Simulation summary

## KPrMo2O8 in No. 82
r2SCAN results
modulus of elasticity in shear: 36 GPa
Young's modulus E: 93 GPa

## B2 NiGa(211) in No. 221, without spin polarization
r2SCAN results
vacuum work function: 4.74 eV

## Ba6Ge2O in No. 14
HSE06 with spin-orbit coupling results
theoretical electronic band gap: 0.35 eV

## CaSb2 in P21/m
r2SCAN+rVV10 results
theoretical electronic band gap: 0.00 eV
experimental value: band gap 0 eV (a metal, no gap)

## SmAlGe2O7 in No. 14
HSE06 results
formation energy: -2.53 eV/atom

## TlSbCl4 in No. 14
G0W0 with spin-orbit coupling results
theoretical electronic band gap: 4.99 eV

## Ti2VO5 in Cmcm
r2SCAN+U results
largest local moment: 1.79 μ_B
saturation magnetization: 0.01 T
magnitude of the spin polarisation P at the Fermi energy: 19 %
energy of the lowest non-ferromagnetic order relative to the ferromagnetic state: -35 meV per magnetic atom

## YHf3N4 in C2/m
r2SCAN results
formation energy: -1.92 eV/atom